Simulation summary

According to HSE06 hybrid DFT, Ag2NiF4 [No. 55] has a formation energy of -1.7 eV/atom.

According to r2SCAN meta-GGA, PBr5 [F-43m] has a formation energy of -0.3 eV/atom. Experiment gives PBr5 (Pbcm) a formation enthalpy of -269.9 kJ/mol (298.15 K).

According to r2SCAN meta-GGA, Cm6NiSi2 [No. 189] has a formation energy of -0.4 eV/atom.

According to r2SCAN+U, manganese(II) oxide (MnO) [No. 187] has a formation energy of -1.6 eV/atom. Experimentally, MnO (Fm-3m) has a formation enthalpy of -1.996 eV/atom (powder, tabulated thermochemical value).

At the r2SCAN+U+rVV10 level, KFeBr3 [No. 62] shows a formation energy of -1.3 eV/atom.

At the r2SCAN+rVV10 level, BiCuTiO4 [No. 29] shows a formation energy of -2.0 eV/atom.

According to r2SCAN+rVV10, SnWSe5 [No. 186] has a formation energy of -0.2 eV/atom.

At the DFT (PBEsol) level, Zr12Co4C11N [No. 47] shows a formation energy of -0.8 eV/atom.